Simulation summary

According to PBEsol, tetragonal CuPt3 (space group P4/mmm) (remark: doubtful) has a resistivity at 300 K of 10.8 μΩ cm.
According to r²SCAN, trigonal AlIr2Sn2 (space group P-3m1) has a resistivity at 300 K of 12.6 μΩ cm.
According to PBEsol, tetragonal Pd2AgZn (space group P4/mmm) (in the unit cell of Au2AgZn) has a resistivity at 300 K of 3.8 μΩ cm.
At the r²SCAN level, fluorite-type CoSi2 (space group Fm-3m) shows a resistivity at 300 K of 9.0 μΩ cm. Experimentally, it has a resistivity of 15 μΩ cm (single crystal, 298 K, high residual resistivity from defects).
At the r²SCAN level, tetragonal CaPtAl (space group P4/nmm) shows a resistivity at 300 K of 15.5 μΩ cm.
According to r²SCAN, cubic ScPtCuIn (space group F-43m) (in the unit cell of ScPtPdIn) has a resistivity at 300 K of 32.5 μΩ cm.
According to r²SCAN, tetragonal ordered Zr0.5Ti0.5AgSi2 (space group P4mm) has a resistivity at 300 K of 41.8 μΩ cm.
At the PBEsol level, Pt2Si (space group I4/mmm) shows a resistivity at 300 K of 4.2 μΩ cm. In the lab, Pt2Si (I4/mmm) shows a resistivity of 35.2 μΩ cm (film, 295 K, four-point probe).